GeSi5W3 (space group #8), (010)-plane biaxial strain: -3% by GGA-PBE (remark: doubtful) -> electronic DOS in a window of about ±0.2 eV centered on the Fermi energy 0.087 states/eV per atom
FeO (space group #225) by revPBE -> electronic DOS in a window of about ±0.2 eV centered on the Fermi energy 0.675 states/eV per atom, ⟨vF⟩ 3.056 10⁵ m/s, spin polarization P close to the Fermi level -98.97 %, largest atomic spin magnetic moment 3.531 μ_B; vs observed: ordered moment = 4.03 μB (for Fe, for the composition Fe₀.₉₉O, at 8 K, by neutron diffraction, on a powder)
TiSeTe (space group P-3m1), on the lattice of MoSeTe by PBE+D3(BJ) -> electronic DOS in a window of about ±0.2 eV centered on the Fermi energy 0.857 states/eV per atom
IrPdSi4 (space group #166), pressurized to 2 GPa by r²SCAN -> electronic DOS in a window of about ±0.2 eV centered on the Fermi energy 0.184 states/eV per atom
Mo2Si4TiZr (space group #25) by revTPSS -> electronic DOS in a window of about ±0.2 eV centered on the Fermi energy 0.622 states/eV per atom
Cu2La (space group #191), pressurized to 1 GPa by WC -> electronic DOS in a window of about ±0.2 eV centered on the Fermi energy 0.614 states/eV per atom, ⟨vF⟩ 5.342 10⁵ m/s
HgPbSTe (space group #123) by r2SCAN+SOC -> electronic DOS in a window of about ±0.2 eV centered on the Fermi energy 0.356 states/eV per atom
4H-Cu (space group #194) by GGA-PBEsol -> electronic DOS in a window of about ±0.2 eV centered on the Fermi energy 0.308 states/eV per atom, ⟨vF⟩ 9.759 10⁵ m/s, energy relative to fcc 4.30 meV per atom